First-principles data

HSE06@PBE gives trigonal MgZnO2 (P3m1) (-1% biaxial strain in the (0001) plane) a theoretical Eg^dir of 3.600 eV. When MgZnO2 (alloy, P63mc) is measured, the band gap is 4.5 eV (film).